Simulation summary

crystal, symmetry, case, expt., method, remark, result
tetragonal CsSnI3, -, -, "a = 8.718, c = 6.191 Å (tetragonal perovskite, 350 K)", GGA-PBE, -, unit-cell parameter a 8.748 Å; unit cell dimension c 6.393 Å; theoretical density 4.292 g/cm^3; average nearest-neighbor distance ⟨dNN⟩ 3.341 Å; mean nearest-neighbour (NN) distance of tin for a coordination number of 6 3.182 Å
MnFeNi2Pt4, I4/mmm, -, -, GGA-PBEsol, doubtful: the cell and its end members may not have kept one structure, "energy of mixing ΔE_mix (reference states: MnFeNi6 and MnFePt6, both in space group Fm-3m) -39.05 meV per atom"
HfZrSn2S4Se4, C2/m, -, -, PBE+D3(BJ), -, "shear modulus (VRH average) 19.28 GPa; Hill Young's modulus EH 48.98 GPa; highest phonon frequency at q = 0 for the cell used in the calculation 306.4 cm-1; energy of mixing ΔE_mix (reference states: HfSnS2Se2 and ZrSnS2Se2, both in space group P2/m) 0.267 meV per atom; ν (Hill average) 0.270"
Fe2CoPd, P4/mmm, "(110) facet, 7.6 Å film", -, revPBE, doubtful, electron spin polarization in an energy window around EF -54.96 %
Ta2Nb4CN2, C2, -, -, r²SCAN, -, cell volume per atom 13.6 Å^3/atom
Ga3PAs2, Imm2, "(010) facet, 5.9 Å film", -, DFT-LDA, -, valence band maximum below the vacuum level 5.20 eV
Zn3InGaO6, R3m, -, "Zn3InGaO6 (amorphous): optical gap 2.95 eV (298 K, nominal target composition, film Zn content differs, Tauc plot)", revPBE+D3(BJ), -, calculated largest gap near EF 1.166 eV; calculated HOMO-LUMO gap 1.166 eV
IrPtSi2, Pmc21, -, -, GGA-PBE, -, softest optical mode frequency at q = 0 (negative if unstable) 57.02 cm-1
Ge3Si2C3, P3m1, "(11-20) surface, 4.9 Å film", -, GGA-PBE, -, E_surf 0.92 J/m2
ordered AlSb0.5As0.5, P-4m2, "indium dopant on an aluminum site (In_Al), 1 in 16", -, HSE06@PBE, -, calculated largest gap near EF 1.281 eV; calculated HOMO-LUMO gap 1.281 eV
ReMo3S5Se3, Pm, -, -, r2SCAN+rVV10, doubtful: it includes the strain energy of another functional's geometry, "energy of mixing ΔE_mix (reference states: Mo4S5Se3 and Re4S5Se3, both in space group Pm) 27.62 meV per atom"
Li5VP2O9, I4/mcm, "neutral lithium-on-phosphorus antisite (Li_P), 34-atom cell, from the pure elements", -, GGA-PBE, -, defect formation enthalpy ΔHf 4.80 eV
ordered Si0.5Ge0.125Sn0.375, Pmm2, -, -, PET-MAD-S 1.6 (machine-learned potential), -, cell volume per atom 25.5 Å^3/atom
AlRe3, Fm-3m, -, -, DFT-LDA, -, calculated energy gap 0.00 eV
InGaS2, -, sheet, -, HSE, doubtful, valence band maximum below the vacuum level 6.70 eV
hR3-CaSi2, -, -, "band gap 0 eV (3-layer polytype, metallic, no gap)", rSCAN, -, calculated energy gap 0.00 eV
CoNi2Si6, I4/mmm, "(100) surface, 5.7 Å film", -, r²SCAN, -, work function 5.09 eV
diamond cubic Si, Fd-3m, "(111) facet, 6.3 Å film, hydrogen-capped", -, r²SCAN, -, slab thickness between the outermost non-H nuclei 3.875 Å; d_min (non-H atoms only) 2.351 Å
CuBiOTe, P4/nmm, "(100) facet, 4.0 Å film", -, r²SCAN, doubtful: the gap is so narrow that the bands may be crossed or inverted, calculated lowest direct bandgap 0.871 eV
Ga2Te2S, Cc, -, -, PBEsol+D3, -, calculated largest gap near EF 0.722 eV; calculated HOMO-LUMO gap 0.722 eV
Ruddlesden–Popper Cs2CdCl4, I4/mmm, "(100) facet, 10.8 Å film", -, GGA-PBE, -, average nearest-neighbor distance ⟨dNN⟩ 2.871 Å; extent of the slab's atomic coordinates along the surface normal 8.695 Å; minimum interatomic distance 2.522 Å
Cd3Hg2S4Se, R3m, -, -, Stillinger-Weber (force field), -, softest optical mode frequency at q = 0 (negative if unstable) 36.91 cm-1
alpha-GeSe, Pnma, "freestanding sheet, 2 layers", "GeSe (Pnma): smallest direct gap 1.52 eV (nanostructure, 4 layers, diffuse reflectance)", PBE0@PBE, -, calculated lowest direct bandgap 2.116 eV
tetragonal TlSe, I4/mcm, "(101) facet, 5.4 Å film", -, MACE-MPA-0 (machine-learned potential), -, E_surf 0.16 J/m2